First-principles data

formula & space group & system & theory & remark & result & measured \\
\hline
Ag2HgSnS2Se2 & Fmm2 & -1.2% (001) biaxial strain & r²SCAN & doubtful: the gap is so narrow that the bands may be crossed or inverted & calculated Eg^dir 0.043 eV & - \\
Ba3MoO6 & C2/m & +1.5% biaxial strain in the (001) plane, other dimensions held & HSE06 & - & calculated Eg^dir 3.707 eV; E(ε) − E(0) 4.714 meV per atom; average of the two in-plane principal stresses (tension taken as positive) 2.920 GPa & - \\
PoGa2Te4 & I4/m & - & HSE06 & - & calculated Eg^dir 1.845 eV & - \\
Ca4As2HBr & R-3m & - & LDA (VWN) & - & calculated Eg^dir 1.594 eV & - \\
fluorite calcium difluoride & - & uniaxial strain ∥ [110]: +2%, transverse dimensions constant & r2SCAN+D4 & - & calculated Eg^dir 8.158 eV & unstrained CaF2 (Fm-3m): smallest direct gap = 12.1 eV (far-UV reflectance) \\
BaHfSe3 & P-1 & - & DD-r2SCANH & - & calculated Eg^dir 1.108 eV & - \\
Li5VO5 & C2/m & on the lattice of Li5NbO5 & HSE06 & - & calculated Eg^dir 3.092 eV & - \\
Ba3GeO5 & P-43m & - & PBEsol & - & calculated Eg^dir 2.395 eV & - \\
MgCdHg2Se4 & I-42m & -1.6% uniaxial strain along [100] & evGW0@r2SCAN & - & calculated Eg^dir 0.955 eV & - \\
K3ClBr2 & P-3m1 & at a pressure of 1 GPa & WC & - & calculated Eg^dir 4.563 eV & - \\
anatase hafnium(IV) oxide & I41/amd & +2% [001] uniaxial strain & r²SCAN & - & calculated Eg^dir 5.390 eV & unstrained HfO2 (monoclinic, P21/c): smallest direct gap = 5.61 eV (powder, 300 K, diffuse reflectance) \\
gallium orthoniobate & C2/m & - & HSE06 & - & calculated Eg^dir 5.423 eV & - \\
Ga2S3 & Imm2 & +0.5% biaxial strain in the (001) plane & SCAN+rVV10 & - & calculated Eg^dir 2.031 eV & unstrained Ga2S3 (Cc): band gap = 3.2 eV \\
SrZnS2O8 & P-3m1 & - & HSE06 & - & calculated Eg^dir 6.952 eV & - \\
AgAl2O3I & Cm & - & HSE06 & doubtful & calculated Eg^dir 0.329 eV & - \\
Sc2GaAlN4 & I-4 & +1.6% (001) biaxial strain & PBEsol & - & calculated Eg^dir 2.925 eV & - \\
MgCd4Se5 & R3m & - & B3LYP+SOC & - & calculated Eg^dir 1.696 eV & - \\
Sn3ZnO4 & Amm2 & - & HSE06+D3 & - & calculated Eg^dir 2.768 eV & - \\
tetragonal lead(II) titanate & - & -1% (110) biaxial strain & PBEsol & - & calculated Eg^dir 2.281 eV & - \\
HgZn3SeTe3 & R3m & in the HgZn3STe3 lattice & GW (G₀W₀@HSE06) & - & calculated Eg^dir 1.005 eV & - \\
YScInN3 & Imm2 & - & PBE0 & - & calculated Eg^dir 3.442 eV & - \\
Cu2MgGeSe4 & I-4 & - & HSE06 & - & calculated Eg^dir 1.390 eV; orientationally averaged effective hole mass (harmonic average) 0.397 m0 & - \\
CsAg2Cl2I & P21/m & - & GW (G₀W₀@r2SCAN) & - & calculated Eg^dir 4.086 eV & - \\
LaTlOSe2 & Aem2 & - & TM & - & calculated Eg^dir 0.592 eV & - \\
Pb3Sn3Se2Te4 & C2/m & - & HSE06 & - & calculated Eg^dir 0.460 eV & - \\
TiAsH & F-43m & - & HSE12 & doubtful & calculated Eg^dir 0.498 eV & - \\
Tl2SnHg2Te4 & C2/m & - & optB88-vdW & - & calculated Eg^dir 0.577 eV & - \\
Cu2Ga2Se3Te & C2 & - & HSE06 & - & calculated Eg^dir 1.316 eV & - \\
GaB2As2Sb & I-4m2 & - & HSE06@PBE & - & calculated Eg^dir 0.905 eV & - \\
Mg3HgTe4 & P-43m & - & PBEsol+D3 & - & calculated Eg^dir 1.438 eV & - \\
dilithium peroxide & C2/m & -1.2% [010] uniaxial strain & HSE06 & - & calculated Eg^dir 5.074 eV & unstrained LiO (P63/mmc): optical gap = 3.0 eV (powder, 295 K, UV/Vis diffuse reflectance) \\
hafnium(IV) selenide & R-3m & at a pressure of 4 GPa & HSE06+D3 & - & calculated Eg^dir 2.066 eV & HfSe2 (1T, P-3m1) at ambient pressure: smallest direct gap = 2.02 eV (reflectivity) \\